| crystal | symmetry | method | result | experiment |
|---|---|---|---|---|
| Y2Cu2O3HSeS | R-3m | r²SCAN+D4 | density 5.37 g/cm^3; Fermi-level density of states 0.132 per eV per atom | - |
| Y5Ge4Se14 | C2/m, No. 12 | r²SCAN+rVV10 | net magnetization 0.00 μ_B/atom | - |
| ZrHf2GeO8 | I-42m, No. 121 | G₀W₀@r²SCAN | offset of the lowest direct bandgap above the fundamental bandgap in one-shot GW before excitonic corrections 0.06 eV | - |
| Be8BCl3F16 | Pmm2, No. 25 | r2SCAN meta-GGA | V/N 19.0 Å³ per atom | - |
| K2MgHfTe4 | P2/m | the study of doping limits (r²SCAN+rVV10, against HSE06's band edges) | p-type pinning energy relative to the VBM 0.36 eV; n-type doping limit below the CBM -0.16 eV | - |
| LiSi6N4 | Cc, No. 9 | r2SCAN meta-GGA | density 2.68 g/cm^3; formation energy ΔEcp relative to the most competing phases 61 meV/atom; atomisation energy per atom 5.30 eV per atom | - |
| YLu2Ba3Li2NaO9 | C2221, No. 20 | G₀W₀@r²SCAN | quasi-particle gap from single-shot GW 5.08 eV | - |
| Lu2Si2O7 | C2/m | r2SCAN meta-GGA | calculated band gap Eg 5.31 eV | optical gap = 7.15 eV (10 K, exciton peak in synchrotron VUV luminescence excitation) |